Computed values

We ran SCAN on a sheet of InGa2TeSe2 (+1% uniaxial strain in its plane, at right angles to a shortest lattice vector) and found that its computed band gap is 1.5 eV.
When SSeW in Imm2, orthorhombic is calculated with HSE06+D3, the computed band gap is 1.6 eV. Experiment gives SSeW (P3m1) an optical gap of 1.84 eV (film, 1 layer, photoluminescence band centre).
When WNiP in P-62m (-3.6% uniaxial strain along [0001]) is calculated with HSE06, the computed band gap is 0.0 eV.
When BaCr2O5 in Pmmn, orthorhombic (+3% uniaxial deformation along [001]) is calculated with PBEsol, the computed band gap is 0.2 eV.
We ran r2SCAN on Sb2Zn3 in C2/m, monoclinic (biaxially strained by +1.2% in the (010) plane) and found that its computed band gap is 0.0 eV.
We ran GW (G0W0 from PBE) on B2 AlIr in Pm-3m, cubic (biaxially strained by +0.75% in the (111) plane) and found that its computed band gap is 0.0 eV.
When RbCNS in Pbcm (on the lattice of KCNS) is calculated with HSE06@PBE, the computed band gap is 5.1 eV.
When Ag6Pt in I4/mmm, tetragonal is calculated with AM05, the computed band gap is 0.0 eV.
We ran GW (G0W0 from HSE06) on Al6Si5 in R-3c, rhombohedral (-1% uniaxial deformation along [0001]) and found that its computed band gap is 1.0 eV.
When GeV5 in P-62m, hexagonal (lattice fixed to that of Ti5Ge) is calculated with HSE06, the computed band gap is 0.0 eV.
We ran r2SCAN on In2CdTe2 in P21/m and found that its computed band gap is 0.0 eV.
When Ir3Co5 in Pmm2 is calculated with BEEF-vdW, the computed band gap is 0.0 eV.